Calculated properties

fcc nickel by r²SCAN, Reuss's bound at 300 K -> compression modulus 208 GPa [lab value: bulk modulus = 186 GPa (300 K)]
Cu₃SbSe₄ in I4̄2m, no. 121 by SCAN -> compression modulus 66 GPa
zinc-blende CdS in F-43m by r²SCAN+rVV10 -> compression modulus 63 GPa [lab value: CdS (hexagonal, P63mc): bulk modulus = 59 GPa (polycrystal, 293 K)]
crocoite (lead chromate) by optB88-vdW -> compression modulus 51 GPa [lab value: bulk modulus = 57 GPa (powder, 295 K, X-ray diffraction in a diamond cell)]